Calculated properties

crystal & space group & case & measured & functional & volume [A^3/atom] \\
\hline
monoclinic Se$_{5}$Ti$_{3}$ & C2/c, #15 & - & - & MACE-MPA-0 (machine-learned potential) & 21.3 \\
tetragonal C$_{2}$CsCu & P4/mmm, #123 & - & - & r²SCAN & 28.3 \\
monoclinic Ge$_{3}$O$_{12}$SiZn$_{4}$ & Cm, #8 & ε$_{biax}$ = +1% in the (010) plane & - & GGA-PBEsol & 13.4 \\
rhombohedral Ba$_{2}$BiO$_{6}$Ta & R$\bar{3}$, #148 & - & - & GGA-PBEsol & 15.5 \\
monoclinic Al$_{2}$BiIn$_{8}$N$_{8}$Sb & Pm, #6 & - & - & PET-MAD-S 1.6 (machine-learned potential) & 17.7 \\
monoclinic GeO$_{2}$S$_{2}$Sr$_{2}$ & C2/m, #12 & - & - & MACE-MPA-0 (machine-learned potential) & 18.7 \\
rhombohedral As$_{3}$Ga$_{3}$In$_{2}$Sb$_{2}$ & R3m, #160 & uniaxially strained by +1.5% along [0001] & - & r²SCAN & 27.8 \\
tetragonal Cd$_{2}$InLiSe$_{4}$ & I$\bar{4}$2m, #121 & - & - & MS0 & 27.6 \\
Ta3CdN & Cmcm & - & - & GGA-PBEsol & 15.3 \\
triclinic C$_{6}$H$_{4}$F$_{8}$N$_{2}$O$_{6}$ & P$\bar{1}$, #2 & ε$_{biax}$ = +1.6% in the (100) plane & unstrained C6H4F8N2O6 (P-1): volume = 11.69 Å³/atom (293 K, diffraction) & r²SCAN+D3(BJ) & 10.8 \\
tetragonal BaPbSr & P4/nmm, #129 & - & - & HSE & 44.0 \\
L12 FePd$_{3}$ & - & ferromagnetic (001) planes stacked antiferromagnetically & - & r²SCAN & 14.4 \\
Ca2PdIrIn & Pmmn & Pmmn order with 0% unlike pairs & - & PET-OMat-S (machine-learned potential) & 23.0 \\
orthorhombic CaCu$_{2}$Se$_{3}$SiTe & Ama2, #40 & - & - & PET-MAD-S 1.6 (machine-learned potential) & 24.3 \\
rhombohedral CuPdSn$_{6}$ & R$\bar{3}$, #148 & - & - & HSE & 23.8 \\
trigonal C$_{4}$HfSiTa$_{2}$ & P3m1, #156 & - & - & r²SCAN-L & 13.6 \\
trigonal BiBr$_{6}$CsSn & P312, #149 & - & - & r²SCAN & 44.3 \\
orthorhombic Hf$_{2}$RuSn$_{2}$Zr$_{4}$ & Amm2, #38 & - & - & GGA-PBEsol & 21.0 \\
rhombohedral PbTe$_{2}$Zn & R3m, #160 & - & - & r²SCAN+D3(BJ) & 34.5 \\
orthorhombic Cu$_{5}$FeZr$_{6}$ & Immm, #71 & - & - & GGA-PBEsol & 16.5 \\
Y3ScBi4O12 & Pm & - & - & MACE-MPA-0 (machine-learned potential) & 15.5 \\
monoclinic AgHgLiS$_{4}$Si & Pc, #7 & - & - & SevenNet-l3i5 (machine-learned potential) & 22.3 \\
SnPb7Se4Te4 & Pm & -1.6% biaxial strain in the (010) plane & - & rev-vdW-DF2 & 31.0 \\
tetragonal Au$_{9}$Ga$_{2}$Zn & P4/mmm, #123 & - & - & LDA & 16.2 \\
orthorhombic IrNiSr & Imma, #74 & uniaxially strained by -0.8% along [100] & - & GGA-PBEsol & 17.3 \\
TbHO2 & P21/m & - & - & r²SCAN & 11.3 \\
tetragonal Al$_{2}$CoCu & I4/mmm, #139 & - & - & EAM (force field) & 13.4 \\
Nb8Cu & I4/mmm & - & - & PET-OMat-S (machine-learned potential) & 17.7 \\
Ba2HfTaO6 & P4/mmm & -1% biaxial strain in the (110) plane & - & GGA-PBEsol & 13.7 \\
monoclinic I$_{2}$Mn & C2/m, #12 & - & - & rVV10 & 33.4 \\
monoclinic MgO$_{2}$Zn & Cm, #8 & ε$_{biax}$ = +0.8% in the (001) plane & - & rigid-ion Morse (force field) & 11.9 \\
hexagonal BaBiLi & P6$_{3}$/mmc, #194 & - & - & MACE-MPA-0 (machine-learned potential) & 33.4 \\